CoAgInSe3 (Cm) by PBEsol (remark: not the ground state) -> volume 24.1 Å^3/atom
MgHgZn2Te4 (Cm) by r²SCAN -> volume 31.5 Å^3/atom
In2S3 (R-3m) by optB86b-vdW -> volume 22.5 Å^3/atom; vs observed: In2S3 (R-3c): volume 21.83 Å³/atom (diffraction)
Ga2C (P63/mmc) by PBEsol -> volume 13.6 Å^3/atom
Al5P2AsN2 (I-4m2), at 6 GPa by vdW-DF3-opt1 -> volume 15.4 Å^3/atom
TaFeNi2 (I4/mmm) by r²SCAN -> volume 12.4 Å^3/atom
CsRbSe (F-43m) by rSCAN -> volume 47.1 Å^3/atom
TiRuCN (P-3m1) by PET-MAD-S 1.6 (machine-learned potential) -> volume 10.2 Å^3/atom
Li2O (Fm-3m), +2.4% uniaxial strain along [110] by PET-OMAD-S (machine-learned potential) -> volume 8.1 Å^3/atom; vs observed: unstrained Li2O (Fm-3m): volume 8.19 Å³/atom (diffraction)
Nb2Ti2CN3 (Pm) by r2SCAN+D3(BJ)-ATM -> volume 10.4 Å^3/atom
CdHg2Zn2S5 (R3m) by LDA -> volume 22.1 Å^3/atom
Be4CdSSe4 (Imm2) by vdW-DF2 -> volume 19.9 Å^3/atom
Gd2AsN (P4/mmm) by r²SCAN -> volume 20.8 Å^3/atom
Be2HgZnSe4 (Cm) by PBEsol -> volume 20.9 Å^3/atom
TiPt2S2Se4 (P3m1), at 4 GPa by rVV10 -> volume 20.0 Å^3/atom
Ca4N2HCl (R-3m) by PBEsol -> volume 17.0 Å^3/atom
Cu2Ga2Te3Se (C2) by r²SCAN -> volume 25.9 Å^3/atom
rock-salt MgSe (Fm-3m), +1.2% uniaxial strain along [001] by PBEsol -> volume 20.3 Å^3/atom
InGa2B2Sb5 (R3m), at 1.5 GPa by LDA -> volume 24.3 Å^3/atom
AgIn3As2Se2 (P-4m2) by LDA -> volume 26.8 Å^3/atom
Ag4Pb2S2Te3Se (P1) by HISS -> volume 30.1 Å^3/atom
LiCd2GaS4 (I-42m), -3% biaxial strain in the (001) plane by PBEsol -> volume 21.7 Å^3/atom
SrCaLa4In2N2 (I4/mmm), +1.2% uniaxial strain along [110] by CHGNet 0.3.0 (machine-learned potential) -> volume 27.4 Å^3/atom
ScPt2Zn3 (P6/mmm) by HSEsol -> volume 15.9 Å^3/atom